Calculated properties

We ran DFT-PBEsol on YTl (space group Pm-3m) (on the lattice of MgTl) and found that its theoretical band gap is 0.00 eV. When cubic Rb2S (uniaxial strain ε = +0.75% along [001]) is calculated with DFT-PBEsol, the theoretical band gap is 2.01 eV. We ran DFT-r2SCAN on Ti2HfC3 (space group I4/mmm) and found that its theoretical band gap is 0.00 eV. As measured, Cu2O (cuprite, Pn-3m) at ambient pressure has a band gap of 2.17 eV (single crystal, 1.2 K, optical absorption). When cuprite Cu2O (under an applied pressure of 16 GPa) is calculated with GW (G₀W₀@PBE), the theoretical band gap is 0.62 eV. When BAlP2 (space group R3m) is calculated with HSE06@PBE, the theoretical band gap is 1.17 eV. When ZnTe (F-43m) is measured, the band gap is 2.2 eV (cubic, 298 K). When ZnTe (space group F-43m) is calculated with WC+SOC, the theoretical band gap is 0.91 eV. We ran GLLB-SC on AlB2N3 (space group I-4m2) (-1% biaxial strain in the (100) plane) and found that its theoretical band gap is 5.36 eV. We ran DFT-r2SCAN on Li2CN2 (space group I4/mmm) (-3% (001) biaxial strain) and found that its theoretical band gap is 4.20 eV. In the lab, unstrained BeSe (F-43m) shows a band gap of 4.2 eV. We ran HSE06@PBE on zinc-blende BeSe (uniaxial strain ε = +0.75% along [111]) and found that its theoretical band gap is 3.43 eV. When NaNGeO (space group R3m) is calculated with LAK, the theoretical band gap is 0.76 eV. Measurements on unstrained ZnS (β, F-43m) find a band gap of 3.6 eV (0 K). We ran HSE06@PBE on zinc-blende ZnS (uniaxial strain ε = +1.5% along [001]) and found that its theoretical band gap is 3.35 eV. In the lab, unstrained Mg2Si (antifluorite, Fm-3m) shows a band gap of 0.78 eV (indirect, extrapolated to 0 K, electrical measurements). When Mg2Si (space group Fm-3m) (uniaxial strain ε = -2.4% along [111]) is calculated with HSE03, the theoretical band gap is 0.28 eV. We ran HSE06@PBE on MgCN2 (space group R-3m) and found that its theoretical band gap is 5.09 eV. When unstrained GeTe (R3m) is measured, the optical gap is 0.5 eV. We ran DFT-r2SCAN on α-GeTe (space group R3m) (-2.4% (0001) biaxial strain) and found that its theoretical band gap is 0.33 eV. Experiment gives SiC (F-43m) a band gap of 2.3 eV (β (cubic, 3C)). We ran PBE+D3 on 3C-SiC (space group F-43m) (remark: doubtful) and found that its theoretical band gap is 1.36 eV. We ran HSE06+D3(BJ) on CdHgSe2 (space group P3m1) and found that its theoretical band gap is 0.58 eV. When perovskite CsCaF3 is calculated with DFT-HSE06, the theoretical band gap is 9.30 eV. When B2AsSb (space group R3m) (under uniaxial strain of +3% in the [0001] direction, other dimensions fixed) is calculated with PBE0@PBE, the theoretical band gap is 1.79 eV. We ran GW (G₀W₀@PBE) on GeSi3 (space group P3m1) (biaxially strained by +1.6% in the (0001) plane, cell otherwise fixed) and found that its theoretical band gap is 0.84 eV. When MgZnTe2 (space group P-4m2) (+0.5% biaxial strain in the (001) plane) is calculated with DFT-HSE06, the theoretical band gap is 2.47 eV. When NiSn2 (space group P-3m1) is calculated with RPBE, the theoretical band gap is 0.00 eV. When Be2TeSe (space group P-4m2) is calculated with HSEsol, the theoretical band gap is 2.51 eV. We ran LAK on NbTiMo2 (space group Fm-3m) and found that its theoretical band gap is 0.00 eV. As measured, AlH3 (R-3c) at ambient pressure has an optical gap of 3.72 eV (powder, UV-vis diffuse reflectance absorption edge). We ran HSE06@PBE on AlH3 (space group R-3c) (at 1.5 GPa) and found that its theoretical band gap is 3.76 eV.